Simulation summary

LDA run on trigonal Ge2Si (space group P3m1), point defect Ge_Si^0 (site 1 of 2), 24-atom cell, Ge-rich growth conditions (remark: doubtful: it includes the strain energy of another functional's geometry) finished: ΔEf = 0.0 eV
r2SCAN run on cubic ordered NiGa0.5Al0.5(110) surface (space group Fm-3m), slab thickness = 6.1 Å finished: E_vac − EF = 4.8 eV
PW91 run on thortveitite-type magnesium diphosphate, point defect Vac_O^0 (site 2 of 3), 33-atom supercell, referenced to the pure elements (remark: doubtful: it includes the strain energy of another functional's geometry) finished: ΔEf = 3.4 eV
SevenNet-0 (machine-learned potential) run on trigonal Mo2W (space group P-3m1), point defect Zr_W, 1 in every 9 substituted finished: substitutional energy = 0.1 eV
vdW-DF-cx run on zinc telluride (ZnTe) finished: atomic volume = 29 A^3/atom [measured: volume 28.08 Å³/atom (diffraction)]
r2SCAN run on HfTiO4 (space group I-4m2), (100) surface, 5.8 Å film finished: electron affinity = 3.9 eV
rigid-ion Morse (force field) run on ilmenite-type magnesium metagermanate finished: maximum phonon frequency at Γ (simulation cell) = 864.4 cm-1
RPBE run on white tin (elemental tin), (110) surface, slab thickness = 12.4 Å finished: computed Eg = 0.0 eV [measured: bulk Sn (I41/amd): band gap 0 eV (a metal, no gap)]
LDA run on monoclinic SnVS2Se2 (space group Pm), 2D form, 1-layer slab (remark: doubtful: differences from other cells or methods may come from unequal k-meshes, smearings or other settings) finished: spin polarization ratio near the Fermi energy = 13.47 %, maximum spin magnetic moment on a single atom = 0.440 Bohr magnetons
PET-OMat-S+D3(BJ) (machine-learned potential) run on monoclinic ordered W0.75Mo0.25SeTe0.5S0.5 (space group Pm) finished: atomic volume = 20 A^3/atom
PBE run on hexagonal boron nitride (BN) (space group P-6m2), 2D form, 2 monolayers (remark: doubtful) finished: ionization potential = 5.9 eV
PBEsol run on Fe2Co2NiPt3 (space group I4mm) finished: net magnetic moment μ = 1.3 μB per atom
LAK run on rhombohedral VNbTaN3 (space group R3), point defect Bi_Ta, 1 in every 4 substituted finished: DOS within ~0.4 eV of EF = 0.143 states/eV per atom
LDA run on CaF2-type cobalt disilicide (remark: doubtful: it includes the strain energy of another functional's geometry) finished: E_f = -0.5 eV per atom [measured: formation enthalpy -24.6 kcal/mol (298 K)]
PBEsol run on monoclinic ordered Hf0.5Ti0.5 (space group Cm) finished: atomic volume = 19 A^3/atom
PBE+D3(BJ) run on trigonal VWS3Se (space group P3m1), point defect Va_S^0 (site 3 of 3), calculated in a cell of 24 atoms finished: DOS within ~0.4 eV of EF = 0.313 states/eV per atom, spin polarization ratio near the Fermi energy = -16.19 %, cell spin magnetic moment = 3.203 Bohr magnetons, maximum spin magnetic moment on a single atom = 0.648 Bohr magnetons
MACE-MPA-0 (machine-learned potential) run on rhombohedral Li2PNO6 (space group R32) finished: bulk modulus = 28 GPa
PBE run on gamma-LiFeO2 (space group I41/amd), (001) surface, 8.4 Å film (remark: not the ground state) finished: average nearest-neighbor distance = 2.011 Å, extent of the slab's atomic coordinates along the surface normal = 6.531 Å, shortest nearest-neighbor distance = 2.000 Å
PBE run on baddeleyite (zirconium oxide) finished: computed Eg = 3.7 eV [measured: band gap 5.83 eV (monoclinic, direct)]
r²SCAN+D3(BJ) run on trigonal PtSnSSe3 (space group P3m1) (remark: doubtful: the average over energy may be far from the value at the Fermi level itself, and can even change the other way) finished: DOS within ~0.4 eV of EF = 0.084 states/eV per atom
WC run on Hf2ZrTiO8 (space group P-42m) finished: atomic volume = 11 A^3/atom
AM05 run on monoclinic NbHf2TiO8 (space group C2/m) finished: net magnetic moment μ = 0.0 μB per atom
PBEsol+D3(BJ) run on ZnHgTe2 (space group R3m), (11-20) surface, 6.8 Å film finished: ionization potential = 5.1 eV
r2SCAN run on rhombohedral ordered Ga1.5Al0.5O3 (space group R3), point defect Vac_Ga^0 (site 3 of 3), calculated in a cell of 40 atoms finished: mean radial shift ⟨Δr⟩ of the defect's first neighbours (negative if inward) = 0.149 Å, maximum displacement of a host atom from its unrelaxed position = 0.219 Å